Calculated properties

At the DFT-PBEsol level, a (100)-oriented surface of SnSi2 in Imma (8.1 Å film, hydrogen-capped) shows a valence band maximum below the vacuum level of 4.49 eV. At the DFT (LDA) level, a sheet of InTe (indium monotelluride) in P63/mmc (1 layer) shows a computed Eg (direct) of 1.490 eV. Measurements on InTe (P63/mmc) find a band gap of 1.8 eV (film, 2 layers, scanning tunnelling spectroscopy). At the DFT (LDA) level, silver subfluoride (Ag2F) in P-3m1 shows a DOS within ~0.2 eV of EF of 0.129 states/eV per atom. At the DFT-PBE level, a (001)-oriented surface of η-AuSn4 in Ccce (13.3 Å film) shows a DOS within ~0.2 eV of EF of 0.572 states/eV per atom. At the DFT-PBEsol level, a neutral hydrogen interstitial defect in In4GaAlP6 in Pm (24-atom cell, from the pure elements) (remark: doubtful: it includes the strain energy of another functional's geometry) shows a formation energy E_f of 1.37 eV. According to DFT (LDA), Sn2SiGeS4Se4 in C2 (remark: doubtful: it includes the strain energy of another functional's geometry) has a mixing enthalpy with respect to C2 SnGeS2Se2 and C2 SnSiS2Se2 of 0.796 meV per atom. According to DFT-r2SCAN, a neutral H interstitial in thortveitite-type Mg2As2O7 in C2/m (33-atom cell) has a net spin magnetization integrated over the cell of 1 μ_B and a largest atomic spin magnetic moment of 0.342 μ_B. At the DFT-PBEsol level, a (11-20)-oriented surface of ordered In0.5Ga0.5N in P3m1 (8.3 Å film) shows a valence band maximum below the vacuum level of 5.38 eV. At the DFT-PBEsol level, a (101)-oriented surface of ZnGa2S4 (zinc thiogallate) in I-42m (13.9 Å film) shows an average nearest-neighbor distance of 2.246 Å, an extent of the slab's atomic coordinates along the surface normal of 13.06 Å and a shortest interatomic distance of 2.144 Å. At the r2SCAN+D3(BJ) level, a sheet of Mg2CaCl6 in C2/m (2 layers) shows a cleavage energy of 0.20 J m-2. At the DFT-PBEsol level, the (11-20) surface of CoAg in P-6m2 (9.3 Å film) shows an average nearest-neighbor distance of 2.448 Å, an extent of the slab's atomic coordinates along the surface normal of 8.496 Å and a shortest interatomic distance of 2.213 Å. According to DFT (LDA), HfSnS4 in P2/m has an atomic volume of 21.3 A^3/atom.